With r²SCAN+rVV10, we obtain for monoclinic Sr₁₂Ca₄BiAs₃Te₁₀ in Pm a net spin moment of 0.00 μB/atom.
Calculations on trigonal AlTiAsO₆ in P321 with HSE06 yield a volume of 9.3 Å³/atom.
With r²SCAN+rVV10, we obtain for a neutral Cu vacancy in Cs2CuVTe4 in Fddd a M_tot(with vacancy) − M_tot(pristine) of 0.00 Bohr magnetons.
With r²SCAN, we obtain for the (331) surface of cubic MgPtGa in F-43m a specific surface energy of 1.02 J/m2.
Calculations on orthorhombic BaSi₂O₅ in Pnma with r²SCAN+rVV10 yield a volume of 14.8 Å³/atom. As measured, BaSi2O5 (Pnma) has a volume of 15.05 Å³/atom (diffraction).
Calculations on a neutral Ga monovacancy in cubic CoIr₃Ga₄ in Im-3m (Ga-rich conditions) with r²SCAN yield a formation enthalpy of 1.01 eV.
Calculations on FePd4 in C2/m with r²SCAN yield a density ρ of 11.00 g/cm^3, a decomposition energy (negative if stable) of 49 meV per atom, an atomisation energy per atom of 4.31 eV atom⁻¹ and a Fermi-level density of states of 0.80 per eV per atom.
Calculations on monoclinic CsAgZrSeS₂ in P2₁/m with DD-RSH-CAM with spin-orbit coupling yield a calculated bandgap energy of 1.61 eV.
Calculations on PbAl2Si2O8 in P-3 with r²SCAN yield a weighted surface energy of the Wulff shape of 0.70 J/m2, an area fraction of the dominant facet family in the Wulff shape of 51 %, an equilibrium morphology flatness of 2.06, an elongation of the crystal's equilibrium form of 1, an equilibrium crystal shape (ECS) sphericity Ψ of 0.79 and a formation energy E_f of 5 nm NPs of -2.803 eV atom⁻¹.
With r²SCAN, we obtain for the (021) surface of monoclinic OsSi₂P₄ in Cm (remark: may be polar) a specific surface energy of 1.45 J/m2.
Calculations on the (0001) surface of rhombohedral PdAg in R-3m with r²SCAN yield a work function Φ of 4.52 eV.
Calculations on cubic Ba₂InNbO₆ in Fm-3m with HSE06 yield a net spin moment of 0.00 μB/atom.
Calculations on TiO2-II in Pbcn with r²SCAN+U yield a density ρ of 4.31 g/cm^3 and a decomposition energy (negative if stable) of 6 meV per atom. Experiment gives it a density of 4.33 g/cm³ (columbite TiO2-II).
With r²SCAN+U, we obtain for the (01-12) surface of rhombohedral MnV₂O₇ in R-3 an adsorption energy E_ads of H₂O on a surface metal or metalloid cation of -1.39 eV, an adsorption energy E_ads of NH₃ on a surface metal or metalloid cation of -1.84 eV and an adsorption energy difference (H₂O minus NH₃) at a metal or metalloid cation site of 0.45 eV.
With r²SCAN+rVV10, we obtain for trigonal Hf₂CI₂ in P-3c1 a sliding energy barrier of 0.15 meV Å⁻² and an interlayer sliding barrier (at the harder gap if there are two) of 0.15 meV Å⁻².
With a learned potential, on slabs that it relaxed and DFT didn't, we obtain for trigonal GdScWO₆ in P321 an average surface energy of the equilibrium crystal shape from slabs relaxed with a machine-learned potential rather than DFT of 1.21 J/m2, a relative area of the predominant {hkl} family on the equilibrium crystal shape (ECS), from MLIP-optimized slabs without DFT reoptimization of 53 %, a Wulff shape flatness (MLIP-relaxed slabs, no DFT relaxation) of 1.03, an equilibrium morphology elongation (slabs optimised with an ML potential, not with DFT) of 1 and an ECS sphericity from MLFF-relaxed slabs without DFT relaxation of 0.95.
Calculations on Ga3SbO6F2 in Cmmm with optB86b-vdW yield a density ρ of 5.98 g/cm^3 and a decomposition energy (negative if stable) of 1 meV per atom.
With r²SCAN+U, we obtain for tetragonal K₂Cu₄O(SO₄)₄ in P-42₁c a volume of 15.7 Å³/atom.
Calculations on Y2HfSnW2O12 in P2 with HSE06 yield a calculated bandgap energy of 1.57 eV.
Calculations on monoclinic BaZr₉C₆O₆ in C2/m with r²SCAN yield a formation energy from the elements of -2.10 eV atom⁻¹.
Calculations on rhombohedral Ac₂TeSe in R-3m with r²SCAN+rVV10, harmonic yield a lowest optical phonon frequency ω_opt(Γ) in r2SCAN (< 0 if imaginary) of 81 cm^-1, a max. phonon frequency at q = 0 (r2SCAN, without NAC) of 169 cm^-1, a lowest r2SCAN phonon frequency at zone-boundary points q = G/2 (negative if imaginary) of 45 cm^-1, a frequency of the most unstable phonon mode from r2SCAN (negative, or 0 if all modes are stable) of 0 cm^-1, a r²SCAN maximum phonon frequency ω_max of 171 cm^-1 and a first moment of the normalized r2SCAN phonon density of states of 100 cm^-1.
With HSE06, we obtain for Bi7As9O24 in P1 a calculated E_gap with SO coupling of 3.52 eV.
Calculations on rhombohedral Mg₃SiTe in R-3m with r²SCAN+rVV10 yield a formation energy from the elements of -0.50 eV atom⁻¹.
With TASK, we obtain for monoclinic Sm₄Be₂Al₂O₁₁ in C2 (remark: 4f levels left out) a calculated energy difference ΔE_g between the smallest direct and fundamental band gaps in TASK of 0.00 eV.